First-principles data

compound & symmetry & case & expt. & method & remark & ionization energy [eV] \\
\hline
(110)-oriented zinc-blende indium monoantimonide surface & - & 11.7 Å thin film & ionisation energy 4.84 eV (single crystal, (110) face, 1x1 surface) & GGA-PBE & - & 4.5 \\
Cd2Zn3S4Se & R3m & (11-20) surface, 5.9 Å film & - & GGA-PBEsol & - & 5.9 \\
InAl2Se2S & - & sheet & - & GGA-PBE & doubtful & 5.9 \\
tin(II) oxide & - & 2D sheet & - & PW91 & - & 5.2 \\
(001)-oriented titanium(IV) oxide-B surface & - & 18.8 Å thin film & TiO2 (P42/mnm): ionisation energy 7.36 eV (single crystal, (001) face, photoelectron spectroscopy) & GGA-PBE & - & 7.0 \\
hafnium(IV) oxide & - & (001)-oriented slab, roughly 8 Å in thickness, outermost O sites occupied by S & - & GGA-PBEsol & - & 6.7 \\
(010)-oriented ordered K$_{0.5}$Li$_{0.5}$AuS surface & Amm2 & 5.9 Å thin film & - & GGA-PBE & doubtful: the cells may differ in a second way, such as a distortion that only some of them made, so their differences needn't come from the stated change & 4.7 \\
ordered Mg$_{0.5}$Zn$_{0.5}$O & - & (010)-oriented slab, t$_{film}$ ≈ 11 Å, surface ∥ parent {10-10}_hex, Sn replacing the outermost Mg & - & PW91 & - & 5.4 \\
(11$\bar{2}$0)-oriented MgBe$_2$As$_2$ surface & P$\bar{3}$m1 & 11.3 Å thin film & - & LAK & - & 4.7 \\
α-germanium(II) selenide & Pnma & 2D sheet, 2-layer & GeSe (orthorhombic layered, Pnma): ionisation energy 5.48 eV (XPS) & LDA & - & 4.8 \\
(11$\bar{2}$0)-oriented In$_4$NP$_2$As surface & R3m & 6.1 Å thin film & - & LDA & - & 5.0 \\
Hg5Se4Te & I-4m2 & (100) surface, 8.8 Å film & - & LAK & - & 5.3 \\
ordered Cd$_{0.5}$Zn$_{0.5}$PS$_3$ & C2 & 2D sheet, 2-layer & - & PBE+D3(BJ) & - & 6.1 \\
alpha-plumbous oxide & P4/nmm & 2D sheet, 2-layer & - & HSE06@PBE & - & 5.0 \\
(010)-oriented ordered Sb$_2$S$_{1.5}$Te$_{1.5}$ surface & C2/m & 8.2 Å thin film & - & HSE06+D3(BJ) & - & 5.6 \\
(110)-oriented β-carborundum surface & - & 12.3 Å thick hydrogen-passivated film & - & GGA-PBE & - & 5.1 \\